Simulation summary

Task: estimate the HSE06 result for Ge2CdBi2 (space group I4/mmm, #139) (in the Sn2CdBi2 lattice).
Answer: calculated electronic band gap 0.00 eV

Task: estimate the HSE06 result for CdZnTe2 (space group P-4m2, #115) (+2% uniaxial deformation along [110]).
Answer: threshold energy for strong absorption (10 per micrometer) 2.991 eV, reflectivity R(λ = 589 nm) 24.71 %, refractive index n (λ = 589 nm) 2.970, optical constant k at λ = 589 nm 0.141, refractive index n (λ = 193 nm) 1.979 and optical constant k at λ = 193 nm 1.885

Task: estimate the PET-OMat-S (machine-learned potential) result for BaAgP (space group P6_3/mmc, #194).
Answer: cell volume per atom 26.6 Å3/atom
Measurements on it find a volume of 25.76 Å³/atom (diffraction).

Q: What does PBEsol give for CsAsCl6 (space group F-43m, #216)?
A: The incompressibility is 5 GPa.

Task: estimate the optB88-vdW result for PbZnTe2 (space group R-3m) (at 1.5 GPa).
Answer: density of states N(E) averaged over approximately EF ± 0.2 eV 0.208 states/eV per atom and ⟨vF⟩ 5.664 10⁵ m/s

Q: What does MACE-MPA-0 (machine-learned potential) give for TaNb2Co8Al (space group R3m, #160) (+0.5% uniaxial deformation along [0001])?
A: The elastic strain energy is 0.196 meV per atom and the stress along the uniaxial loading direction (positive for tension) is 1.001 GPa.

Q: What does CHGNet 0.3.0 (machine-learned potential) give for FeSeO4 (space group Cmcm, #63) (remark: not the ground state; doubtful: it relaxed to a cell whose proportions differ from the given one's by over 8%)?
A: The frequency of the lowest Γ-point optical mode (negative values denote imaginary frequencies) is 97.80 cm⁻¹.

Q: What does PBEsol give for Ti2Ag (space group I4/mmm, #139) (+0.75% uniaxial deformation along [100])?
A: The cell volume per atom is 16.6 Å3/atom.

Q: What does PET-OMat-S (machine-learned potential) give for MnFe3N4 (space group P-43m, #215)?
A: The G_Hill is 50.40 GPa, the polycrystalline Young's modulus (Hill) is 141.7 GPa, the elastic stiffness coefficient c11 is 290.0 GPa, the elastic stiffness coefficient c12 is 229.0 GPa, the elastic stiffness coefficient c44 is 70.53 GPa and the VRH Poisson's ratio is 0.405.

Q: What does PBEsol give for Sr4In4AsP3 (space group Pm, #6)?
A: The cell volume per atom is 27.2 Å3/atom.

Q: What does MACE-MPA-0 (machine-learned potential) give for YbMn2Ga2 (space group I4/mmm) (remark: not the ground state; without LO-TO splitting)?
A: The top zone-centre optical mode is 212 cm⁻¹.

Task: estimate the HSE06 result for Ga2In2As3Sb (space group P3m1, #156).
Answer: cell volume per atom 27.2 Å3/atom

Task: estimate the HSE06 result for In2Al6AsPSb6 (space group Cm) (-3% biaxial strain in the (001) plane).
Answer: largest Al–ligand distance in the first coordination shell 2.670 Å and lattice strain Δd/d0 of the (001) planes 1.661 %

Q: What does PET-OMat-S (machine-learned potential) give for O3-NaCoO2 (space group R-3m, #166) (+0.5% uniaxial deformation along [1-100])?
A: The cell volume per atom is 9.6 Å3/atom.

Q: What does PBEsol give for BaCdAsF (space group P4/nmm, #129) (uniaxial strain ∥ [001]: +1.5%, transverse dimensions constant)?
A: The directional harmonic mean hole mass ⟨1/mh*⟩⁻¹ is 0.340 m_e, the elastic strain energy is 0.935 meV per atom and the stress along the uniaxial loading direction (positive for tension) is 0.903 GPa.

Task: estimate the HSE06 result for Al4CO4 (space group Cmc2_1, #36) (under +2.25% shear between [010] and [100]).
Answer: calculated electronic band gap 5.19 eV